{"formula": "aphthitalite (K3NaS2O8)", "xc": "DFT-PBEsol", "a-axis lattice constant [Å]": 5.668, "lattice parameter c [Å]": 7.293, "calculated density [g/cm³]": 2.720, "average nearest-neighbor distance ⟨d_NN⟩ [Å]": 1.806, "shortest K–neighbor distance in the first coordination shell [Å]": 2.587, "maximum distance from K to its first-shell neighbors [Å]": 2.897, "experiment": "a = 5.68, c = 7.309 Å (diffraction), density = 2.7 g/cm³ (glaserite (aphthitalite))"}
{"formula": "NbWMo6", "sg": "Pmmm, #47", "case": "+3.6% strain along the [100] axis, no transverse cell relaxation", "xc": "DFT-PBE", "DOS near E_F (about ±0.2 eV) [states/eV per atom]": 0.545, "longitudinal stress in uniaxial tension (+) or compression (−) [GPa]": 14.55}
{"formula": "Ag4SnSe2S2", "sg": "P-421m, #113", "xc": "DFT (LDA)", "cell volume per atom [Å3/atom]": 21.8}
{"formula": "TiTaGe2", "sg": "Cmmm", "case": "at 5 GPa", "xc": "DFT-r2SCAN", "remark": "doubtful", "Fermi-surface average of v_F [10⁵ m/s]": 4.644}